Calculated properties

r2SCAN run on (10-12)-oriented AlNb2N3 surface (P63/mmc, hexagonal) finished: surface energy γ = 2.95 J/m^2
r2SCAN run on FeRhSi (Pnma, orthorhombic) finished: density = 8.04 g cm⁻³, signed distance to the hull of all other phases (positive above) = 102 meV/atom, cohesive energy of the solid = 5.42 eV/atom, electronic density of states at the Fermi level N(EF) = 0.47 per eV per atom
r2SCAN run on SrCa4Si2 (I4/mmm, tetragonal) (remark: the magnetic order is undecided) finished: largest atomic magnetic moment = 0.08 Bohr magnetons, net magnetization = 0.01 T
r2SCAN run on KNiO2 (P-1, triclinic) finished: shear modulus G = 25 GPa, E = 66 GPa
HSE06 run on Sb2O3F4 (C2/c, monoclinic) finished: calculated bandgap = 3.79 eV
HSE06 run on FeGa3O6 (P-6m2, hexagonal) finished: calculated lowest direct bandgap = 3.20 eV [measured: Ga1.5Fe0.5O3 (alloy, C2/m): smallest direct gap 3.68 eV (film, doped, optical transmission)]
r2SCAN with spin-orbit coupling in second variation run on Y4Co19Ir (Cmmm, orthorhombic) finished: orbital contribution μL to the moment of the most magnetic atom in r²SCAN = 0.093 Bohr magnetons
r2SCAN run on Y2In3N5 (P63/mmc, hexagonal) finished: V/N = 13.5 Å3/atom
r2SCAN run on CdBeO2 (Pca21, orthorhombic) finished: density = 6.37 g cm⁻³, signed distance to the hull of all other phases (positive above) = 40 meV/atom, cohesive energy of the solid = 4.71 eV/atom, electronic density of states at the Fermi level N(EF) = 0.01 per eV per atom
PBEsol run on V4PdGa3 (P-4m2) finished: formation enthalpy = -0.29 eV/atom
rev-vdW-DF2 run on LuOCl (P4/nmm, tetragonal) finished: density = 7.84 g cm⁻³, signed distance to the hull of all other phases (positive above) = 54 meV/atom
r2SCAN run on (120)-oriented LiBe4In4Al5Si6N20 surface (Pc, monoclinic) (remark: may be polar) finished: surface energy γ = 2.10 J/m^2